[HSE06] ScInS2 in R-3m, -0.5% biaxial strain in the (0001) plane: volume = 22.6 Å³/atom
[r²SCAN] Ga2AlBN4 in No. 160: volume = 9.8 Å³/atom
[HSE06+D3(BJ)] ZrTiGeS6 in No. 156: volume = 19.2 Å³/atom
[MACE-MPA-0 (machine-learned potential)] CsHSe in No. 2 (remark: doubtful: it relaxed to a cell whose proportions differ from the given one's by over 8%): volume = 32.9 Å³/atom
[PET-MAD-S 1.6 (machine-learned potential)] ZnSnP2 in No. 115, (001) in-plane biaxial strain of +1.6%: volume = 23.0 Å³/atom
[r²SCAN] BaO in No. 136: volume = 27.1 Å³/atom
[r²SCAN] In2PbCl6 in R3: volume = 29.1 Å³/atom
[r²SCAN+rVV10] Sc2AlN3 in No. 12: volume = 10.4 Å³/atom
[PBEsol] ZrHf2O in No. 65: volume = 16.9 Å³/atom
[r²SCAN] CuAu-type MgIn: volume = 22.6 Å³/atom; vs measured: volume 23.03 Å³/atom (diffraction)
[r²SCAN+D4] Mg5S3Se2 in No. 8: volume = 23.8 Å³/atom
[HSE06] zinc-blende SiGe in F-43m: volume = 21.4 Å³/atom